Simulation summary

Calculations on hexagonal La2O3 (P-3m1) (+1% biaxial strain in the (0001) plane) with GW (G₀W₀@PBE) yield a computed Eg (direct) of 5.296 eV. In experiments on La2O3 (C-form, Ia-3), the optical gap is 5.6 eV (film, onset of strong absorption, UV absorption edge).
With PBE+D4, we obtain for CdI2-type MgI2 (P-3m1) a low-frequency dielectric constant of 7.
Calculations on W2Mo2STe7 (Pm) (+2% uniaxial strain along [100]) with rev-vdW-DF2 yield an E(ε) − E(0) of 3.645 meV atom⁻¹ and a stress along the uniaxial loading direction (positive for tension) of 2.402 GPa.
With PBE+D3(BJ), we obtain for Ga2In2SSe3 (P3m1) a formation energy of -0.5 eV/atom.
Calculations on NbZr2N3 (C2/m) with MACE-MPA-0 (machine-learned potential) yield a formation energy of -1.5 eV/atom.
With DFT (PBE), we obtain for beta-AlGaO3 (C2/m) (under uniaxial strain of -1.5% in the [010] direction) a longest center-to-vertex distance in the Ga coordination polyhedron of 2.082 angstrom and an average transverse strain of 0.416 %.
With PET-MAD-S 1.6 (machine-learned potential), we obtain for rutile IrO2 (biaxially strained by +2% in the (110) plane) an E(ε) − E(0) of 17.61 meV atom⁻¹ and a mean in-plane stress σ∥ (positive = tensile) of 12.07 GPa.
With DFT (PBEsol), we obtain for Al2Ga4N3P3 (Cm) (biaxially strained by -1.5% in the (100) plane) a density of states within about 0.4 eV of the Fermi energy of 0.030 states/eV per atom, an E(ε) − E(0) of 4.413 meV atom⁻¹ and a mean in-plane stress σ∥ (positive = tensile) of -3.071 GPa.
Calculations on TaLi2PO6 (P4/m) with DFT (PBE) (remark: without LO-TO splitting) yield a highest phonon wavenumber at q = 0 (without LO–TO splitting) of 928 cm-1.
With DFT (PBE), we obtain for a two-dimensional (2D) nanosheet of Ga2Se2Te a work function Φ of 5.3 eV.
Calculations on CuInO (P4_322) (at 6 GPa) with r2SCAN meta-GGA yield a crystallographic density Dx of 6.497 g/cm³, an average nearest-neighbour interatomic distance of 1.967 angstrom, a shortest Cu–neighbor distance in the first coordination shell of 1.820 angstrom, a longest center-to-vertex distance in the Cu coordination polyhedron of 1.820 angstrom and a volume change of -8.563 %.
Calculations on Sn2CuNi (Pmma) with DFT (PBE) yield a density of states within about 0.2 eV of the Fermi energy of 0.425 states/eV per atom.
With DFT-LDA, we obtain for In3NPAs (P3m1) a density of states within about 0.2 eV of the Fermi energy of 0.123 states/eV per atom.
Calculations on HgSiN2 (R-3m) (at 2.5 GPa) with r²SCAN+rVV10 (remark: doubtful: it includes the strain energy of another functional's geometry) yield a ΔH relative to I-42d of 464.0 meV atom⁻¹.
Calculations on La2FeCoSi2 (P-4m2) (-1% biaxial strain in the (100) plane) with DFT (PBE) yield a density of states within about 0.2 eV of the Fermi energy of 0.514 states/eV per atom.
With PET-MAD-S 1.6 (machine-learned potential), we obtain for ScYN2 (P3m1) (biaxially strained by -1% in the (0001) plane) a volume of 13 Å³/atom.
With SevenNet-l3i5 (machine-learned potential), we obtain for SnSi11 (P3m1) a lowest zone-center optical phonon frequency (negative if imaginary) of 47.63 cm-1.
With PET-OMat-S (machine-learned potential), we obtain for AuCoTi2P2 (Pmn2_1) a B0 of 132 GPa.
Calculations on hcp Ni (P6_3/mmc) (under uniaxial strain of -0.8% in the [1-100] direction) with DFT-LDA yield a volume of 10 Å³/atom. In the lab, unstrained Ni (Fm-3m) shows a volume of 10.94 Å³/atom (293 K, diffraction).
With GW (G₀W₀@PBE), we obtain for ZnMgO2 (Pmn2_1) a computed Eg (direct) of 3.329 eV. Experiment gives ZnMgO2 (alloy, P63mc) a band gap of 4.5 eV (film).
With RPBE, we obtain for a two-dimensional (2D) nanosheet of CoCl2 (remark: without LO-TO splitting) a highest phonon wavenumber at q = 0 (without LO–TO splitting) of 244 cm-1.
With revPBE, we obtain for Fe6NbGe6 (P6/mmm) (in the ferromagnetic phase) a density of states within about 0.4 eV of the Fermi energy of 0.803 states/eV per atom, a spin polarization P close to the Fermi level of -24.12 % and a highest spin moment of any atom of 2.119 Bohr magnetons. In experiments on Fe6NbGe6 (P6/mmm), the ordered moment is 2.05 μB (for Fe, 2 K, powder neutron diffraction).
With DFT (PBEsol), we obtain for Sr6N2PSb (P4/mmm) a lowest zone-center optical phonon frequency (negative if imaginary) of 40.03 cm-1.
With r2SCAN meta-GGA, we obtain for Nb8CN7 (C2/m) (+1% uniaxial strain along [100]) a volume of 11 Å³/atom.
Calculations on Al3PAs2 (I-4m2) with PET-OMAD-S (machine-learned potential) yield a volume of 22 Å³/atom.
With SevenNet-0 (machine-learned potential), we obtain for alpha-PbO2-type SnO2 (Pbcn) (remark: without LO-TO splitting) a highest phonon wavenumber at q = 0 (without LO–TO splitting) of 691 cm-1. Experiment gives SnO2 (rutile, P42/mnm) a highest zone-centre phonon of 782 cm⁻¹ (single crystal, B2g, Raman active).
Calculations on Ag5Ti3 (P4/mmm) with PET-OMat-S (machine-learned potential) yield a volume of 17 Å³/atom.
Calculations on MnSe (F-43m) (in the ferromagnetic phase) with DFT-LDA yield an a-axis lattice constant of 5.611 angstrom, a crystallographic density Dx of 5.035 g/cm³ and an average nearest-neighbour interatomic distance of 2.430 angstrom. When MnSe (cubic, Fm-3m) is measured, the density is 5.45 g/cm³ (298 K). When MnSe (β, zinc blende, F-43m) is measured, a = 5.88 Å.
With DFT (PBE), we obtain for LaLuO3 (P3m1) (-2.4% biaxial strain in the (0001) plane, other dimensions held) an average nearest-neighbour interatomic distance of 2.262 angstrom and a longest center-to-vertex distance in the Lu coordination polyhedron of 2.157 angstrom.
With DFT (PBE), we obtain for a sheet of Ga2SeTe2 an average nearest-neighbour interatomic distance of 2.754 angstrom, a thickness excluding van der Waals radii of 6.535 angstrom, an a-axis lattice constant of 3.893 angstrom and a mean Ga-site bond distance (CN = 6) of 2.779 angstrom.
Calculations on WP (P-6m2) with DFT (PBE) yield a volume of 15 Å³/atom. In the lab, WP (Pnma) shows a volume of 14.39 Å³/atom (diffraction).
Calculations on Mo6BaS8 (R-3) (biaxially strained by +1.6% in the (0001) plane) with WC (remark: doubtful) yield a density of states within about 0.4 eV of the Fermi energy of 0.490 states/eV per atom.